| Crystal | Symmetry | measured | Method | Result |
|---|---|---|---|---|
| Ta₂GaSi | R3m | - | r²SCAN+rVV10 | theoretical band gap 0.00 eV |
| CdAl2S4 | I4/m | CdAl2S4 (I-4): volume 22.82 Å³/atom (diffraction) | mBEEF | mean atomic volume 24.4 Å^3/atom |